Simulation summary

Compound, Space group, System, experiment, Theory, Mean atomic volume [Å³/atom]
monoclinic Ag2Pb2S3, #12, -, -, DFT-r2SCAN, 24.9
orthorhombic CsGeBr3 (cesium germanium bromide), #62, -, -, DFT-r2SCAN, 34.7
gamma-CuBr, F-43m, at 1.5 GPa, CuBr (F-43m) at ambient pressure: volume = 23.03 Å³/atom (diffraction), DFT-r2SCAN, 22.0
antiperovskite Y3SnC, -, -, -, DFT-HSE06, 23.2
tetragonal AgGa2BiSe2, #119, -, -, PET-MAD-S 1.6 (machine-learned potential), 27.5
hexagonal Mo4ZnInC2, #187, -, -, DFT-r2SCAN, 13.9
zinc-blende magnesium selenide, #216, (001) in-plane biaxial strain of +2.4%, -, PET-OMAD-S (machine-learned potential), 26.4
cubic CaZrRhAl, #216, -, -, DFT-r2SCAN, 18.3